ordered NaZnSb0.5As0.5 (P-4m2, tetragonal) by MS1 → volume 22.4 Å³ per atom
Tl2Cu2CaBa2O8 (I4/mmm, tetragonal), at 16 GPa by SG4 → volume 12.8 Å³ per atom; vs measured: Tl2Cu2CaBa2O8 (I4/mmm) at ambient pressure: volume 14.52 Å³/atom (diffraction)